Computed values

monoclinic zirconia, ε_biax = +2.25% in the (001) plane, all other strains zero / AM05 / electron effective mass 1.77 m0
Ti2HfC3 (I4/mmm, no. 139) / GGA-PBEsol / theoretical energy band gap 0.00 eV
ordered SnSe1.25S0.75 (Cm, no. 8), +1% biaxial strain parallel to (010) / LAK / electron effective mass 0.37 m0
CaMg2PBi (P3m1, no. 156) / PET-OMAD-S (machine-learned potential) / second-order elastic constant C44 34.61 GPa
Hf2WSiC4 (P3m1, no. 156), under 6 GPa / GGA-PBE / average DOS within approximately ±0.2 eV of the Fermi level 0.410 states/eV per atom
In5TlBi6 (P-4m2, no. 115) / PET-MAD-S 1.6 (machine-learned potential) (remark: without LO-TO splitting) / maximum zone-center phonon frequency (no LO-TO splitting) 122 1/cm
HfGeSiSe6 (P2) / SCAN / theoretical energy band gap 0.93 eV
ordered ZnS0.5Se0.5 (P3m1, no. 156) / GGA-PBE / second-order elastic constant C33 122.8 GPa / second-order elastic constant C44 24.46 GPa
hexagonal YAlO3 (P63/mmc), +1.5% biaxial strain in the (11-20) plane / PET-OMat-S (machine-learned potential) / atomic volume 12.2 A^3/atom [expt.: unstrained YAlO3 (P63/mmc): volume = 12.34 Å³/atom (diffraction)]
Ga2TeSe (R3m) / HSE06@PBE / theoretical energy band gap 0.73 eV [expt.: GaTe0.5Se0.5 (alloy, monoclinic, C2/m): band gap = 1.8 eV (nanostructure, photoluminescence)]
Sr (strontium) (Im-3m, no. 229) / PBEsol+SOC / average DOS within approximately ±0.2 eV of the Fermi level 1.141 states/eV per atom
CdNiV3O10 (C2/m) / PBE+U / atomic volume 13.2 A^3/atom
Cr2Tl (I4/mmm, no. 139), +3% biaxial strain parallel to (001) / PET-MAD-S 1.6 (machine-learned potential) (remark: without LO-TO splitting) / maximum zone-center phonon frequency (no LO-TO splitting) 280 1/cm
TiS (titanium monosulfide) (P-6m2, no. 187), uniaxially strained by +2% along [0001], zero transverse strain / GFN1-xTB (tight binding) (remark: without LO-TO splitting) / maximum zone-center phonon frequency (no LO-TO splitting) 275 1/cm
Hg2SeTe (Pmmm) / vdW-DF-cx / atomic volume 25.5 A^3/atom
TaSe2 (tantalum diselenide), 2D sheet, at the lattice parameters of MoSe2 / GGA-PBE / workfunction 5.23 eV
Zn5S3SeTe (R3m, no. 160) / GGA-PBEsol / atomic volume 21.5 A^3/atom
ZrVSiGe (Pmm2, no. 25), ε_biax = +2.4% in the (001) plane, all other strains zero / MACE-MPA-0 (machine-learned potential) (remark: doubtful: it relaxed to a cell whose proportions differ from the given one's by over 8%) / strain-induced change in total energy 16.81 meV/atom / average in-plane stress (tensile positive) 6.373 GPa
Ca4ZnO5 (I4/m) / GGA-PBE (remark: doubtful) / hole conductivity effective mass (directional harmonic mean) 2.353 m0
SrTi3O6 (P4/mmm) / DFT-LDA / total magnetic moment per atom 0.17 Bohr magnetons per atom
MgY4P4O (P-43m, no. 215) / DFT-LDA / atomic volume 20.4 A^3/atom
ZrS2 (zirconium disulfide), 2D sheet, isotropic in-plane strain of +0.75% / SevenNet-l3i5 (machine-learned potential) / strain-induced change in total energy 1.191 meV/atom / average in-plane stress (tensile positive) 0.633 N/m
MnSe (manganese selenide) (I-4m2, no. 119) / GGA-PBE / theoretical energy band gap 1.29 eV [expt.: MnSe (NaCl type, Fm-3m): band gap = 2.5 eV]
WReO6 (P4/mmm, no. 123), -2.4% biaxial strain parallel to (001) / SevenNet-0 (machine-learned potential) / atomic volume 13.4 A^3/atom
GaAl2As3 (P3m1, no. 156) / GW (G₀W₀@PBE) / theoretical energy band gap 1.44 eV
InAlPAs (Pmm2), -3% biaxial strain in the (001) plane / SevenNet-l3i5 (machine-learned potential) / strain-induced change in total energy 13.60 meV/atom / average in-plane stress (tensile positive) -2.941 GPa
SnGeS2Se2 (Pm, no. 6), [001] axis strained uniaxially by +1.6% / PET-OMAD-S+D3(BJ) (machine-learned potential) / lowest zone-center optical phonon frequency (negative if imaginary) 79.18 1/cm
Ag2CuAl9 (P4/mmm), +0.8% biaxial strain in the (001) plane / r²SCAN / average DOS within approximately ±0.4 eV of the Fermi level 0.343 states/eV per atom / strain-induced change in total energy 1.303 meV/atom / average in-plane stress (tensile positive) 1.375 GPa
Ni2CuSn (P3m1), -4.5% biaxial strain in the (0001) plane / r²SCAN / atomic volume 12.4 A^3/atom [expt.: unstrained Ni2CuSn (Fm-3m): volume = 13.05 Å³/atom (diffraction)]
CdMg3STe3 (Pmm2, no. 25) / PET-MAD-S 1.6 (machine-learned potential) / K_0 41 GPa
B4P2AsSb (Cm, no. 8) / PET-MAD-S 1.6 (machine-learned potential) / formation energy from the elements -0.10 eV atom⁻¹
TaSnS4 (P2/m, no. 10) / r²SCAN+rVV10 / average DOS within approximately ±0.2 eV of the Fermi level 0.397 states/eV per atom